Calculated properties

compound	space group	system	method	remark	result	experimental value
KPbTa₂O₆	Fm-3m	-	DFT-LDA	-	density of states within about 0.2 eV of the Fermi level 0.238 states/eV per atom	-
Sc₂RuCu	Fm-3m	-	r2SCAN meta-GGA	-	density 6.392 g/cm³; mean distance to the nearest neighbour 2.780 Å; lattice constant a 6.419 Å; mean distance from the Ru site to its 8 nearest neighbours 2.780 Å	-
C₁₄H₂₄Si₂	C2/m	pressure: 1 GPa	rVV10	-	volume 8.9 Å³/atom	C14H24Si2 (C2/m) at ambient pressure: volume = 10.27 Å³/atom (173 K, diffraction)
PdAlCl₆	P-1	-	PET-OMAD-S (machine-learned potential)	-	bulk modulus 37 GPa	-
Ru₆In₅P	Immm	-	GGA-PBEsol	-	volume 15.5 Å³/atom	-
Hf₂SnS₄Te₂	P3m1	-2.4% equibiaxial strain in (0001)	rev-vdW-DF2	-	density of states within about 0.2 eV of the Fermi level 0.388 states/eV per atom; energy relative to the unstrained cell 10.36 meV/atom; mean in-plane stress, positive in tension -2.206 GPa	-
HgAsP	C2	-	PET-MAD-S 1.6 (machine-learned potential)	doubtful: it relaxed to a cell whose proportions differ from the given one's by over 8%	formation energy 0.08 eV/atom	-
TiSn₃S₇Se	R3m	-	HSE06 hybrid DFT	doubtful	hole mass (harmonic mean over directions) 0.910 m_e	-
NaCd₂GaO₄	I-42m	-	MACE-MPA-0 (machine-learned potential)	-	lowest optical phonon at the zone centre (negative if imaginary) 89.87 cm⁻¹	-
BaCdSbF	P4/nmm	-	r2SCAN meta-GGA	-	lowest optical phonon at the zone centre (negative if imaginary) 49.48 cm⁻¹	-
C₂₈H₁₄I₂N₄	P-1	-	rVV10	-	shear modulus (Hill average) 6.24 GPa; Young's modulus (Hill average) 16.47 GPa; Poisson's ratio (Hill average) 0.320	-
Tl4CdHgSi2Se8	P-42m	-	SCAN	-	hole mass (harmonic mean over directions) 0.763 m_e; median energy of the optical transitions 4.500 eV	-
Hf₂SnS₄Se₂	P3m1	pressure: 0.5 GPa	rev-vdW-DF2	-	mean electron effective mass 0.46 m_e	-
Ir₃Al	I4/mcm	+1% equibiaxial strain in (001)	r2SCAN meta-GGA	-	strain normal to the (001) plane -1.008 %	-
CaZnSi	P63/mmc	-2.25% biaxial strain in the (0001) plane	optPBE-vdW	-	density of states within about 0.2 eV of the Fermi level 0.278 states/eV per atom; energy relative to the unstrained cell 11.11 meV/atom; mean in-plane stress, positive in tension -3.563 GPa	-
Fe₂AsTe	P6₃/mmc	-	MS0	-	density of states within about 0.2 eV of the Fermi level 0.770 states/eV per atom; spin polarisation near the Fermi level -7.93 %; largest spin moment on one atom 1.416 μB	-
cubic zinc telluride	-	strained +2.25% in shear between [110] and [001]	DD-PBE0	-	calculated smallest direct gap 1.750 eV	unstrained ZnTe (F-43m): band gap = 2.26 eV (bulk)
molybdenum(IV) sulfide	P-6m2	+3% equibiaxial strain in (0001)	rev-vdW-DF2	-	volume 19.4 Å³/atom	unstrained MoS2 (R3m): volume = 17.68 Å³/atom (diffraction)
NiAl₂Se₄	C2/m	-	PBEsol+DMFT	not the ground state	calculated band gap 0.00 eV	-
AgCrRh₂	P4/mmm	at the lattice parameters of MgCrRh₂	PET-OMat-S (machine-learned potential)	-	elastic constant C44 110.3 GPa; Poisson's ratio (Hill average) 0.400	-
BaB2GeO6	R-3	-	GGA-PBEsol	-	shear modulus (Hill average) 49.77 GPa; Young's modulus (Hill average) 131.1 GPa; elastic constant C11 271.1 GPa; elastic constant C12 80.52 GPa; elastic constant C13 85.28 GPa	-
CdZrN₂	I4₁/amd	-	r2SCAN meta-GGA	-	calculated smallest direct gap 2.009 eV	-
Sr₂CoZnO₂Te₂	P3m1	-	MACE-MPA-0 (machine-learned potential)	-	volume 23.5 Å³/atom	-
PdO₂F₂	P-1	+2.4% equibiaxial strain in (100)	rev-vdW-DF2	-	energy relative to the unstrained cell 3.737 meV/atom; mean in-plane stress, positive in tension 2.234 GPa	-